1. LaAlIn2O6 in R-3: r²SCAN+D3(BJ)-ATM (remark: without LO-TO splitting) top zone-centre optical mode 614 cm-1
2. wurtzite boron monophosphide, -0.8% axial strain in the [11-20] direction: r²SCAN (remark: without LO-TO splitting) top zone-centre optical mode 827 cm-1; vs measured: unstrained BP (zinc blende, F-43m): highest zone-centre phonon = 794 cm⁻¹ (300 K, Raman scattering)
3. Mg3STe2 in P-3m1: PET-OMAD-S+D3(BJ) (machine-learned potential) (remark: without LO-TO splitting) top zone-centre optical mode 300 cm-1
4. SrPtWO6 in P312: r²SCAN (remark: without LO-TO splitting) top zone-centre optical mode 766 cm-1
5. Ta7Pt in I4/mmm: MACE-MPA-0 (machine-learned potential) (remark: without LO-TO splitting) top zone-centre optical mode 155 cm-1
6. LaAgSn in F-43m: r²SCAN (remark: without LO-TO splitting) top zone-centre optical mode 133 cm-1
7. MgNbPt2 in P4/mmm: PBEsol (remark: without LO-TO splitting) top zone-centre optical mode 298 cm-1
8. InGa5Bi6 in P3m1, ε_biax = -3% in the (0001) plane, all other strains zero: r²SCAN (remark: doubtful: differences from other cells or methods may come from unequal k-meshes, smearings or other settings; without LO-TO splitting) top zone-centre optical mode 194 cm-1
9. BSi2As in I-42d, (100) plane strained biaxially by -0.5%: SOGGA (remark: without LO-TO splitting) top zone-centre optical mode 760 cm-1
10. CaCu2Sn2 in C2/m, uniaxial [001] strain of -1.5%, laterally clamped: HSE06 (remark: without LO-TO splitting) top zone-centre optical mode 223 cm-1
11. germanium(II) iodide in R-3m: rev-vdW-DF2 (remark: without LO-TO splitting) top zone-centre optical mode 171 cm-1
12. B1 sodium bromide, +3.38% shear deformation between [110] and [001]: r²SCAN (remark: without LO-TO splitting) top zone-centre optical mode 141 cm-1; vs measured: NaBr (Fm-3m): highest zone-centre phonon = 135 cm⁻¹ (film, far-infrared transmission)
13. CaSiAs2 in I-42d: PBEsol (remark: without LO-TO splitting) top zone-centre optical mode 412 cm-1
14. Nb2Ni3RhAl6 in I4mm: PET-MAD-S 1.6 (machine-learned potential) (remark: without LO-TO splitting) top zone-centre optical mode 367 cm-1
15. zincblende aluminium arsenide: r²SCAN (remark: without LO-TO splitting) top zone-centre optical mode 358 cm-1; vs measured: highest zone-centre phonon = 363 cm⁻¹ (zinc blende, Raman)
16. HfFe4Pd in F-43m, +2.25% shear deformation between [110] and [001]: PBEsol (remark: without LO-TO splitting) top zone-centre optical mode 374 cm-1